tetragonal Mg$_3$AuIn$_2$ [P4/mmm] by r2SCAN meta-GGA → density 6.603 g/cm³, mean distance to the nearest neighbour 2.970 Å, lattice constant a 3.324 Å, lattice constant c 11.37 Å, mean distance from the Mg site to its first shell of neighbours 3.123 Å
orthorhombic La$_3$Pd$_4$Ag$_4$ [Immm] by r2SCAN meta-GGA → density 8.743 g/cm³, mean distance to the nearest neighbour 2.815 Å, lattice constant a 4.270 Å, lattice constant b 7.660 Å, lattice constant c 14.79 Å, mean distance from the Ag site to its 10 nearest neighbours 3.021 Å
rhombohedral AgLi$_2$InF$_6$ [R3] by r2SCAN meta-GGA → density 4.888 g/cm³, mean distance to the nearest neighbour 1.988 Å, lattice constant a 5.380 Å, lattice constant c 14.26 Å, mean distance from the Ag site to its 6 nearest neighbours 2.460 Å
tetragonal BaY$_2$S$_2$ [I4/mmm] by r2SCAN meta-GGA → density 4.308 g/cm³, mean distance to the nearest neighbour 2.965 Å, lattice constant a 5.067 Å, lattice constant c 11.39 Å, mean distance from the S site to its 4 nearest neighbours 2.753 Å
monoclinic PtGe$_3$SSe$_3$ [Cm] by DFT (PBEsol) → density 6.410 g/cm³, mean distance to the nearest neighbour 2.520 Å, lattice constant a 14.23 Å, lattice constant b 3.701 Å, lattice constant c 6.841 Å, β of the conventional cell 101.3 °
trigonal In$_6$TeSe$_2$S$_3$ [P3m1] by HSE06+D3 → density 5.020 g/cm³, mean distance to the nearest neighbour 2.613 Å, lattice constant a 3.997 Å, lattice constant c 25.60 Å, mean distance from the In site to its 4 nearest neighbours 2.657 Å
tetragonal dibismuth tritelluride [I4$_1$md] by DFT (PBEsol) → density 7.376 g/cm³, mean distance to the nearest neighbour 2.983 Å, lattice constant a 7.421 Å, lattice constant c 13.09 Å, mean distance from the Bi site to its 4 nearest neighbours 3.055 Å [experiment: Bi2Te3 (R-3m): density = 7.73 g/cm³ (298 K)]
monoclinic PSe$_2$ [C2] by HSE06+D3 → density 3.786 g/cm³, mean distance to the nearest neighbour 2.269 Å, lattice constant a 14.63 Å, lattice constant b 4.393 Å, lattice constant c 12.14 Å, β of the conventional cell 121.8 °
trigonal As$_5$SbS$_4$Te$_5$ [P3m1] by r2SCAN+D3(BJ) → density 5.613 g/cm³, mean distance to the nearest neighbour 2.725 Å, lattice constant a 3.906 Å, lattice constant c 28.28 Å, mean distance from the As site to its first shell of neighbours 2.713 Å
rhombohedral ordered HgS$_{0.6}$Se$_{0.2}$Te$_{0.2}$ [R3m] by r2SCAN meta-GGA → density 9.403 g/cm³, mean distance to the nearest neighbour 2.801 Å, lattice constant a 4.003 Å, lattice constant c 49.83 Å, mean distance from the Hg site to its 6 nearest neighbours 2.850 Å
tetragonal NbRu$_5$CuAl$_5$ [I-4m2] by r2SCAN meta-GGA → density 8.074 g/cm³, mean distance to the nearest neighbour 2.577 Å, lattice constant a 4.268 Å, lattice constant c 17.99 Å, mean distance from the Cu site to its 14 nearest neighbours 2.773 Å
Cs2AgAuS2 [P-6m2], P-6m2 order with 50% unlike pairs by DFT (PBEsol) → density 6.261 g/cm³, mean distance to the nearest neighbour 2.852 Å, lattice constant a 8.615 Å, lattice constant c 10.48 Å
thortveitite-type magnesium diarsenate [C2/m] by r2SCAN meta-GGA → density 3.971 g/cm³, mean distance to the nearest neighbour 1.752 Å, lattice constant a 6.530 Å, lattice constant b 8.537 Å, lattice constant c 4.783 Å, β of the conventional cell 103.2 ° [experiment: density = 4.004 g/cm³ (thortveitite type, X-ray density), a = 6.567, b = 8.524, c = 4.739 Å (X-ray diffraction, on the paper's own axes)]
MnPtCoSn [F-43m] by r2SCAN meta-GGA → density 11.56 g/cm³, mean distance to the nearest neighbour 2.712 Å, lattice constant a 6.264 Å, mean distance from the Pt site to its 8 nearest neighbours 2.712 Å
cubic Tl$_2$RhF$_6$ [Fm-3m], -1% [110] uniaxial strain by r2SCAN meta-GGA → density 6.694 g/cm³, mean distance to the nearest neighbour 2.149 Å, shortest distance from Rh to its first shell of neighbours 1.902 Å, longest distance from Rh to its first shell of neighbours 1.957 Å, mean transverse strain 1.696 %
hexagonal Hf$_4$CrAlN$_2$ [P-6m2] by DFT (PBEsol) (remark: doubtful) → density 11.46 g/cm³, mean distance to the nearest neighbour 2.381 Å, lattice constant a 3.128 Å, lattice constant c 14.04 Å, mean distance from the Hf site to its 3 nearest neighbours 2.231 Å